Computed values

We ran r2SCAN on MoSn$_2$ (space group P6$_2$22) (remark: without LO-TO splitting) and found that its highest-frequency Γ mode without LO–TO splitting is 214 cm^-1.
When C14 NbFe$_2$ (-3% biaxial strain in the (0001) plane) is calculated with PBE (remark: doubtful), the density of electronic states g(E) within roughly 0.4 eV on either side of the Fermi level is 1.218 states/eV per atom, the spin polarization near the Fermi level is 6.97 % and the largest atomic spin magnetic moment is 0.918 μB.
We ran PBE on Re$_3$B (space group Cmcm) and found that its unit-cell parameter a is 2.903 Å, its b is 9.395 Å, its lattice parameter c is 7.344 Å, its density is 18.88 g cm⁻³, its mean distance to the closest neighbouring atom is 2.234 Å and its smallest first-neighbour distance of rhenium is 2.219 Å. Measurements on it find a = 2.89, b = 9.313, c = 7.258 Å (diffraction, on the paper's own axes) and a density of 19.4 g/cm³.
When β-AlGaO$_3$ is calculated with PBEsol, the effective mass of electrons is 0.32 m_e.